Computed values

1. In<sub>2</sub>CaGeO<sub>6</sub> in #146, 80% unlike-species pairs, R3 ordering: MACE-MPA-0 (machine-learned potential) volume 12 Å³/atom
2. Al<sub>3</sub>PtTi<sub>2</sub> in #194: DFT (PBEsol) volume 15 Å³/atom
3. TaSc<sub>2</sub>Mg<sub>2</sub> in #139: DFT (r2SCAN) volume 22 Å³/atom
4. ZnPb<sub>3</sub>Te<sub>4</sub> in #215: DFT (r2SCAN) volume 43 Å³/atom
5. MnNiCa<sub>3</sub>O<sub>6</sub> in #167, (11-20)-plane biaxial strain: -2.4%: DFT (PBEsol) (remark: not the ground state) volume 11 Å³/atom
6. Sn<sub>3</sub>AuNi<sub>2</sub>Pd<sub>6</sub> in #12: MACE-MPA-0 (machine-learned potential) volume 16 Å³/atom
7. Sc<sub>2</sub>SbS in #59: DFT (r2SCAN) volume 22 Å³/atom
8. Pt<sub>5</sub>IrWTa in #38: hybrid DFT (HSE06) volume 15 Å³/atom
9. Cu<sub>6</sub>NbY<sub>2</sub> in #191: PET-OMat-S (machine-learned potential) volume 16 Å³/atom
10. Hf2Ti2Cu3 in P3m1: hybrid DFT (HSE06) volume 16 Å³/atom
11. Nb<sub>3</sub>B<sub>2</sub> in #127, (001)-plane biaxial strain: +2.4%: DFT (PBEsol) volume 13 Å³/atom
12. Ga<sub>2</sub>O<sub>3</sub> in #62, under uniaxial strain of +2.25% in the [100] direction: r²SCAN+D3(BJ) volume 11 Å³/atom [lab value: unstrained Ga2O3 (C2/m): volume = 10.44 Å³/atom (273 K, diffraction)]
13. calcite-type InBO3 in R-3c, +1% uniaxial strain along [1-100]: DFT (PBEsol) volume 10 Å³/atom [lab value: unstrained InBO3 (R-3c): volume = 10.36 Å³/atom (296 K, diffraction)]
14. BiSH in #156: rev-vdW-DF2 volume 18 Å³/atom
15. Bi<sub>3</sub>SbSe<sub>2</sub>Te<sub>4</sub> in #6, (010)-plane biaxial strain: -1%: rev-vdW-DF2 volume 32 Å³/atom
16. Rh<sub>3</sub>MnHf<sub>4</sub> in #123: DFT (r2SCAN) volume 17 Å³/atom